| Compound | Space group | experiment | Method | Average volume per atom [Å³/atom] |
|---|---|---|---|---|
| Al2InNi3 | P4/mmm, #123 | - | PET-OMat-S (machine-learned potential) | 13.2 |
| GaRh3 | Pm-3m, #221 | - | LDA | 13.3 |
| LiCaTlSn | F-43m | - | PET-MAD-S 1.6 (machine-learned potential) | 25.1 |
| BiVO4 | Pbcn | volume = 13.51 Å³/atom (diffraction) | r2SCAN+rVV10 | 13.1 |
| ordered Cs0.5K0.5MgSb | P4mm, #99 | - | r2SCAN | 35.1 |
| Bi2Ba6K3SbO3 | C2/m, #12 | - | PBEsol | 30.1 |
| Y2Ni6AlTl3 | C2/m | - | PBEsol | 16.7 |
| Ni6Ti4ScMg | I4/mmm, #139 | - | MACE-MPA-0 (machine-learned potential) | 14.3 |
| Nb5V3Pd | Imm2 | - | MACE-MPA-0 (machine-learned potential) | 16.3 |
| RhBa2 | P-3m1, #164 | - | PBEsol | 39.4 |
| Al4Ru6MoCr | Amm2, #38 | - | OFR2 | 13.4 |
| NbCo2Ge2 | I4/mmm, #139 | - | HSE06 | 13.5 |
| ZnBa2NAs | P2_1/m, #11 | - | r2SCAN | 26.2 |
| IrTiGe | P-6m2, #187 | - | vdW-DF-cx | 15.0 |
| Ag2LiPt9 | P-3m1, #164 | - | PBEsol | 14.9 |
| AuKS3 | C2/c, #15 | - | PET-OMat-S (machine-learned potential) | 29.1 |